Computed values

compound & space group & case & functional & remark & result & experiment \\
\hline
tetragonal lanthanum tantalate & P$\bar{4}$m2 & - & LDA & - & volume 12.0 Å³/atom & LaTaO4 (Cmc21): volume 13.61 Å³/atom (diffraction) \\
B3 zinc oxide & - & - & GW (G0W0@PBE) & - & theoretical smallest direct gap 1.685 eV & band gap 3.27 eV (zinc blende) \\
orthorhombic MoW & Cmmm & - & LAK & - & volume 16.2 Å³/atom & - \\
hexagonal boron arsenide & P$\bar{6}$m2 & - & GFN1-xTB (tight binding) & - & volume 17.3 Å³/atom & BAs (F-43m): volume 13.63 Å³/atom (diffraction) \\
KAgO2 & Cmcm & - & PBEsol & - & volume 18.7 Å³/atom & - \\
hexagonal MoS$_{4}$W & P$\bar{6}$m2 & under uniaxial strain of +1.5% in the [0001] direction, other dimensions fixed & r²SCAN+D3(BJ) & - & theoretical band gap 1.05 eV & unstrained MoS4W (alloy, P63/mmc): band gap 1.4 eV (photoluminescence at ambient conditions) \\
cubic selenium & Pm$\bar{3}$m & - & revPBE & - & density of states within about 0.2 eV of the Fermi level 0.477 states/eV per atom; mean Fermi velocity 16.30 10⁵ m/s & - \\
bcc titanium & - & - & PBE & doubtful: the cell is unstable against strain in DFT & elastic constant C11 91.94 GPa; elastic constant C12 113.6 GPa; elastic constant C44 40.93 GPa & - \\